Computed values

With r2SCAN, we obtain for Ba2LuTaO6 (space group I4/mmm) a formation energy of -3.48 eV/atom.
Calculations on NaRh4SbAs2 (space group P4/mmm) with r2SCAN yield a volume of 17.7 Å³/atom.
With r2SCAN, we obtain for LiV3N4 (space group Pnnm) a shear modulus of 195 GPa and a Young's modulus of 475 GPa.
Calculations on Pr2MgGe2 (space group P4/mbm) with PBE (remark: 4f moments left out) yield a magnetic moment of 0.00 μB/atom.
With r2SCAN, we obtain for NiPd3 (space group Pnma) a volume of 14.1 Å³/atom.
Calculations on aluminium fluoride (AlF3) (space group R32) with HSE06 yield a calculated band gap of 10.58 eV. When AlF3 (R-3c) is measured, the band gap is 11.0 eV (approximate value).
Calculations on CoFeF6 (space group P21) with r²SCAN+U yield a formation energy of -2.34 eV/atom.
Calculations on Fe3Co3Si2 (space group P42/mcm) with r²SCAN+rVV10 yield a largest atomic moment of 2.91 μB, a magnetisation of 1.49 T, a size of the spin polarisation at Fermi level of 49 % and a lead of parallel spins over the best other order of 152 meV per magnetic atom. Experimentally, Fe1.5Co1.5Si (alloy, Fm-3m) has a saturation moment per atom of 1.405 μB (1.8 K, SQUID magnetometry).
With r2SCAN, we obtain for pyrochlore lutetium hafnate a density of 9.77 g/cm³, an energy above competing phases of 87 meV/atom and a cohesive energy of 7.51 eV/atom. Experimentally, Lu2Hf2O7 (disordered fluorite, Fm-3m) has a density of 9.4 g/cm³ (approximate value).
With r2SCAN, we obtain for NiPt2B2 (space group P63/mmc) a volume of 11.2 Å³/atom.
With PBE, we obtain for NaAuS (space group P42/ncm) a formation energy of -0.67 eV/atom.
Calculations on cobalt(II) chloride (CoCl2) (space group Pa-3) with r²SCAN+rVV10 yield a magnetic moment of 0.00 μB/atom.